Within PBEsol, orthorhombic AlBSb₂ (space group Pmn2₁) is found to have a volume of 23.1 Å³ per atom.
Within SCAN+rVV10, tetragonal BrCl₃CsMgRb (space group I4mm) is found to have a volume of 30.4 Å³ per atom.
Within SevenNet-l3i5 (machine-learned potential), orthorhombic magnesium cadmium oxide MgCd₃O₄ (space group Cmmm) is found to have a volume of 12.7 Å³ per atom.
V4Mo (space group R-3m) (at 8 GPa) was studied in PBEsol, where its volume equals 12.9 Å³ per atom.
monoclinic W-Ag compound W₇Ag (space group C2/m) was studied in HISS, where its volume equals 15.9 Å³ per atom.
Within PET-MAD-S 1.6 (machine-learned potential), tetragonal O₄SiSn (space group I-4) (at 2.5 GPa) is found to have a volume of 16.1 Å³ per atom.
LiAgCl2 (space group I-42d) was studied in PBEsol, where its volume equals 22.5 Å³ per atom.
Within PET-OMat-S (machine-learned potential), RbAgH3 (space group I4/mmm) is found to have a volume of 16.4 Å³ per atom.
Within r²SCAN, tetragonal InNdOSe₂ (space group P4/nmm) (at 1.5 GPa) is found to have a volume of 21.7 Å³ per atom.
As measured, unstrained Be3N2 (Ia-3) has a volume of 6.75 Å³/atom (diffraction). Within TM, Be3N2 (space group P63/mmc) (+2.4% biaxial strain in the (0001) plane) is found to have a volume of 7.0 Å³ per atom.
As measured, unstrained AlCCl4CuO (P-1) has a volume of 24.41 Å³/atom (298 K, diffraction). Within r²SCAN+D3(BJ), triclinic AlCCl₄CuO (space group P-1) (uniaxial [100] strain of -1%) is found to have a volume of 22.8 Å³ per atom.
trigonal potassium silver iridium hydride K₂AgIrH₆ (space group P-3m1) was studied in r²SCAN, where its volume equals 15.2 Å³ per atom.
Within PBEsol, monoclinic hafnium tantalum vanadium carbide HfTa₂VC₂ (space group Pm) is found to have a volume of 13.4 Å³ per atom.
rhombohedral zirconium niobium vanadium nitride ZrNb₄VN₆ (space group R3) was studied in HISS, where its volume equals 10.3 Å³ per atom.
Experiment gives unstrained Pt (Fm-3m) a volume of 15.09 Å³/atom (diffraction). platinum (+2.25% (111) biaxial strain) was studied in r²SCAN+SOC, where its volume equals 15.6 Å³ per atom.
Measurements on NiSi2 (Fm-3m) find a volume of 13.17 Å³/atom (diffraction). cubic nickel disilicide (space group Fm-3m) was studied in optPBE-vdW, where its volume equals 13.7 Å³ per atom.
orthorhombic Zr-Ga compound Zr₅Ga (space group Cmmm) was studied in PBEsol, where its volume equals 20.7 Å³ per atom.
In the lab, VO (Fm-3m) shows a volume of 8.57 Å³/atom (diffraction). Within r²SCAN, rhombohedral vanadium monoxide (space group R-3m) is found to have a volume of 8.8 Å³ per atom.
Within MACE-MPA-0 (machine-learned potential), trigonal zinc cadmium arsenide Zn₃CdAs₈ (space group P-3m1) is found to have a volume of 20.6 Å³ per atom.
orthorhombic Ti-Cu compound Ti₅Cu (space group Cmmm) was studied in MACE-MPA-0 (machine-learned potential) (remark: doubtful: it relaxed to a cell whose proportions differ from the given one's by over 8%), where its volume equals 16.1 Å³ per atom.
hexagonal iron gallium silicide Fe₃GaSi₂ (space group P6/mmm) (+0.8% (0001) biaxial strain) was studied in HSE06, where its volume equals 14.3 Å³ per atom.
As measured, Mg3BN3 (P63/mmc) has a volume of 12.46 Å³/atom (diffraction). Mg3BN3 (space group P63/m) was studied in PBEsol, where its volume equals 10.1 Å³ per atom.
Within SevenNet-l3i5 (machine-learned potential), Ti5In (space group P-62m) is found to have a volume of 18.2 Å³ per atom.
defect chalcopyrite zinc indium telluride was studied in PBEsol, where its volume equals 32.7 Å³ per atom.
Ta2AsP (space group Imm2) was studied in SevenNet-0 (machine-learned potential), where its volume equals 16.9 Å³ per atom.
Experimentally, As4S3 (Pnma) at ambient pressure has a volume of 26.08 Å³/atom (diffraction). rhombohedral tetraarsenic trisulfide (space group R-3m) (at 1.5 GPa) was studied in r²SCAN+D3(BJ), where its volume equals 20.2 Å³ per atom.
tetragonal AgO₄SbZn (space group I-4) was studied in r²SCAN, where its volume equals 16.2 Å³ per atom.
CsY2TlTe4 (space group P-6m2) was studied in LDA, where its volume equals 34.3 Å³ per atom.
Within PBEsol, triclinic As₅Nb₂P₃Ta₂ (space group P1) is found to have a volume of 16.9 Å³ per atom.
Mn2PtGe (space group P4/mmm) was studied in r²SCAN, where its volume equals 14.9 Å³ per atom.
Within PBEsol, trigonal AsGa₄N₃ (space group P3m1) (uniaxial [1-100] strain of +3%) is found to have a volume of 13.9 Å³ per atom.
cubic Ir-Pb compound IrPb₂ (space group Fm-3m) was studied in r²SCAN, where its volume equals 24.3 Å³ per atom.